Calculated properties

| Formula | Symmetry | Case | Functional | Result | expt. |
|---|---|---|---|---|---|
| In2Si2O7 | Fd-3m | at 10 GPa | DFT-HSE06 | lattice parameter a 9.308 Å; ρ_calc 6.552 g cm⁻³; average nearest-neighbor distance 1.840 Å; distance from silicon to the closest atom in its first coordination shell 1.775 Å; longest Si bond length in the first coordination shell 1.775 Å; volumetric change -3.464 % | In2Si2O7 (C2/m) at ambient pressure: density = 5112 kg/m³; In2Si2O7 (Fd-3m) at ambient pressure: a = 9.413 Å (powder, X-ray diffraction) |
| AuPt5 | C2/m | at 16 GPa | DFT-r2SCAN | lattice parameter a 9.158 Å; b-axis lattice constant 2.739 Å; lattice constant c 7.815 Å; ρ_calc 21.94 g cm⁻³; average nearest-neighbor distance 2.734 Å; mean distance d_avg of the 12 nearest atoms from the Au site 2.767 Å | - |
| In8Al2P8BiSb | Pm | -1% biaxial strain in the (010) plane | DFT-r2SCAN | lattice parameter a 7.237 Å; b-axis lattice constant 4.265 Å; lattice constant c 17.18 Å; ρ_calc 4.904 g cm⁻³; average nearest-neighbor distance 2.511 Å; distance from bismuth to the closest atom in its first coordination shell 2.648 Å | - |
| intermetallic MnNbCo₄ | F4̄3m | - | DFT-r2SCAN | lattice parameter a 6.671 Å; ρ_calc 8.581 g cm⁻³; average nearest-neighbor distance 2.487 Å | - |
| Hf2ZrCo | Cmc21 | - | DFT-r2SCAN | lattice parameter a 3.196 Å; b-axis lattice constant 10.73 Å; lattice constant c 9.002 Å; ρ_calc 10.91 g cm⁻³; average nearest-neighbor distance 2.562 Å; distance from zirconium to the closest atom in its first coordination shell 2.555 Å | - |
| intermetallic SrPtNi₄ | P6̄m2 | - | DFT-r2SCAN | lattice parameter a 5.150 Å; lattice constant c 4.001 Å; ρ_calc 9.351 g cm⁻³; average nearest-neighbor distance 2.552 Å | - |
| CdInGaGeN₄ | I4̄ | - | DFT-HSE06 | lattice parameter a 4.835 Å; lattice constant c 8.991 Å; ρ_calc 6.725 g cm⁻³; average nearest-neighbor distance 1.959 Å; distance from nitrogen to the closest atom in its first coordination shell 1.862 Å; longest N bond length in the first coordination shell 2.249 Å | - |
| CaSnTeO₆ | P312 | uniaxial strain ε = +2% along [11̄00] | DFT-HSE06 | lattice parameter a 5.341 Å; lattice constant c 5.017 Å; ρ_calc 5.197 g cm⁻³; average nearest-neighbor distance 1.994 Å; distance from calcium to the closest atom in its first coordination shell 2.411 Å; longest Ca bond length in the first coordination shell 2.440 Å | - |
| intermetallic NbW₇ | P4/mmm | at a pressure of 4 GPa | DFT-r2SCAN | lattice parameter a 4.483 Å; lattice constant c 6.330 Å; ρ_calc 18.01 g cm⁻³; average nearest-neighbor distance 2.740 Å; distance from tungsten to the closest atom in its first coordination shell 2.737 Å; longest W bond length in the first coordination shell 2.751 Å | - |
| yttrium scandium antimonide YScSb | P4/nmm | - | DFT-r2SCAN | lattice parameter a 4.343 Å; lattice constant c 8.175 Å; ρ_calc 5.506 g cm⁻³; average nearest-neighbor distance 3.094 Å | - |
| Ta9Cu | Cmmm | - | DFT-r2SCAN | lattice parameter a 3.352 Å; b-axis lattice constant 4.603 Å; lattice constant c 22.71 Å; ρ_calc 16.03 g cm⁻³; average nearest-neighbor distance 2.786 Å; distance from tantalum to the closest atom in its first coordination shell 2.656 Å | - |
| intermetallic SrIrIn | Pnma | - | DFT-PBEsol | lattice parameter a 7.535 Å; b-axis lattice constant 4.442 Å; lattice constant c 8.290 Å; ρ_calc 9.448 g cm⁻³; average nearest-neighbor distance 2.883 Å | - |
| barium tin telluride Ba₂SnTe₃ | C2/c | (001) plane strained biaxially by +1.5% | DFT-HSE06 | lattice parameter a 15.54 Å; b-axis lattice constant 7.058 Å; lattice constant c 9.570 Å; ρ_calc 5.176 g cm⁻³; average nearest-neighbor distance 3.242 Å; distance from barium to the closest atom in its first coordination shell 3.463 Å | - |
| C₇H₉N | C2/c | at a pressure of 1.5 GPa | HSE06+D3 | lattice parameter a 12.60 Å; b-axis lattice constant 6.057 Å; lattice constant c 9.060 Å; ρ_calc 1.302 g cm⁻³; average nearest-neighbor distance 1.137 Å; distance from nitrogen to the closest atom in its first coordination shell 1.329 Å | - |
| Pb₄CdS₃Se₂ | I4mm | - | DFT-r2SCAN | lattice parameter a 4.236 Å; lattice constant c 29.73 Å; ρ_calc 7.442 g cm⁻³; average nearest-neighbor distance 2.828 Å | - |
| ZnWN2 | P63mc | - | DFT-r2SCAN | lattice parameter a 2.923 Å; lattice constant c 11.48 Å; ρ_calc 10.84 g cm⁻³; average nearest-neighbor distance 1.994 Å; distance from tungsten to the closest atom in its first coordination shell 2.082 Å; longest W bond length in the first coordination shell 2.157 Å | - |
| orthorhombic ZnGeN2 | Pna21 | +0.75% uniaxial strain along [100] | DFT-r2SCAN | lattice parameter a 5.494 Å; b-axis lattice constant 6.417 Å; lattice constant c 5.188 Å; ρ_calc 6.029 g cm⁻³; average nearest-neighbor distance 1.902 Å; distance from nitrogen to the closest atom in its first coordination shell 1.856 Å | ZnGeN2 (Pna21): a = 5.467, b = 6.446, c = 5.191 Å (powder XRD, on the paper's own axes) |
| calcium gold phosphide CaAuP | P6₃/mmc | - | DFT-r2SCAN | lattice parameter a 4.261 Å; lattice constant c 7.951 Å; ρ_calc 7.120 g cm⁻³; average nearest-neighbor distance 2.694 Å | a = 4.245, c = 7.87 Å (diffraction) |
| lanthanum lutetium copper oxide LaLuCu₂O₆ | R32 | at a pressure of 12 GPa | DFT-r2SCAN | lattice parameter a 5.355 Å; lattice constant c 12.56 Å; ρ_calc 8.574 g cm⁻³; average nearest-neighbor distance 1.983 Å; distance from copper to the closest atom in its first coordination shell 1.897 Å; longest Cu bond length in the first coordination shell 1.922 Å | - |
| cesium lanthanum cadmium telluride CsLaCdTe₃ | Cmcm | uniaxial strain ε = +1.5% along [100] | DFT-HSE06 | lattice parameter a 4.758 Å; b-axis lattice constant 17.11 Å; lattice constant c 12.24 Å; ρ_calc 5.112 g cm⁻³; average nearest-neighbor distance 3.091 Å; distance from cadmium to the closest atom in its first coordination shell 2.811 Å | CsLaCdTe3 (Cmcm): a = 4.639, b = 16.702, c = 12.168 Å (293 K, diffraction, on the paper's own axes); unstrained CsLaCdTe3 (orthorhombic, Cmcm): density = 5.404 g/cm³ (calculated from X-ray cell) |
| intermetallic Ni₂AgCu₅ | C2/m | uniaxial strain ε = +1% along [001] | DFT-r2SCAN | lattice parameter a 16.77 Å; b-axis lattice constant 2.570 Å; lattice constant c 4.460 Å; ρ_calc 9.416 g cm⁻³; average nearest-neighbor distance 2.499 Å; distance from copper to the closest atom in its first coordination shell 2.465 Å | - |
| intermetallic Hf₈Zn | I4/mmm | at a pressure of 3 GPa | DFT-r2SCAN | lattice parameter a 9.343 Å; lattice constant c 4.272 Å; ρ_calc 13.30 g cm⁻³; average nearest-neighbor distance 3.061 Å; distance from zinc to the closest atom in its first coordination shell 3.057 Å; longest Zn bond length in the first coordination shell 3.110 Å | - |
| zirconium chromium phosphide ZrCrP | Pnma | - | DFT-r2SCAN | lattice parameter a 6.447 Å; b-axis lattice constant 3.739 Å; lattice constant c 7.657 Å; ρ_calc 6.268 g cm⁻³; average nearest-neighbor distance 2.528 Å | - |
| ordered Mg₀.₂₅Cd₀.₂₅Zn₀.₅S | R3m | (0001) plane strained biaxially by +1.5% | DFT-r2SCAN | lattice parameter a 3.996 Å; lattice constant c 38.43 Å; ρ_calc 3.709 g cm⁻³; average nearest-neighbor distance 2.386 Å; distance from zinc to the closest atom in its first coordination shell 2.329 Å; longest Zn bond length in the first coordination shell 2.410 Å | - |
| zirconium ruthenium nitride ZrRu₃N₄ | Cmmm | at a pressure of 3 GPa | DFT-r2SCAN | lattice parameter a 5.697 Å; b-axis lattice constant 8.723 Å; lattice constant c 3.281 Å; ρ_calc 9.177 g cm⁻³; average nearest-neighbor distance 2.131 Å; distance from ruthenium to the closest atom in its first coordination shell 2.078 Å | - |
| intermetallic Hf₂Mo | C2/m | - | DFT-PBEsol | lattice parameter a 10.08 Å; b-axis lattice constant 4.687 Å; lattice constant c 5.843 Å; ρ_calc 13.17 g cm⁻³; average nearest-neighbor distance 2.751 Å; β (conventional cell) 124.2 degrees | - |
| Sn4Si7C | Pm | -1% biaxial strain in the (010) plane | DFT-r2SCAN | lattice parameter a 6.901 Å; b-axis lattice constant 4.006 Å; lattice constant c 9.604 Å; ρ_calc 4.276 g cm⁻³; average nearest-neighbor distance 2.309 Å; distance from carbon to the closest atom in its first coordination shell 1.904 Å | - |
| ordered CdS₀.₂₅Se₀.₅Te₀.₂₅ | P4̄m2 | - | DFT-PBEsol | lattice parameter a 4.347 Å; lattice constant c 12.16 Å; ρ_calc 5.546 g cm⁻³; average nearest-neighbor distance 2.627 Å | - |
| chromium zirconium nitride CrZrN₂ | C2/m | ↑↑ spin arrangement | DFT-PBEsol | lattice parameter a 10.22 Å; b-axis lattice constant 3.101 Å; lattice constant c 5.226 Å; ρ_calc 6.946 g cm⁻³; average nearest-neighbor distance 2.079 Å | - |
| intermetallic Cu₅AuSn₂ | Amm2 | (001) plane strained biaxially by -2.25% | DFT-r2SCAN | lattice parameter a 4.194 Å; b-axis lattice constant 5.593 Å; lattice constant c 10.14 Å; ρ_calc 10.50 g cm⁻³; average nearest-neighbor distance 2.619 Å; distance from tin to the closest atom in its first coordination shell 2.708 Å | - |
| MnB₂GeO₆ | R3̄ | spin polarization neglected | DFT-r2SCAN | lattice parameter a 4.542 Å; lattice constant c 14.12 Å; ρ_calc 4.843 g cm⁻³; average nearest-neighbor distance 1.496 Å | - |
| intermetallic Y₃Ni₂MnAl₃ | P6̄2m | ↑↑ spin arrangement | DFT-PBEsol | lattice parameter a 6.918 Å; lattice constant c 3.915 Å; ρ_calc 5.321 g cm⁻³; average nearest-neighbor distance 2.692 Å | - |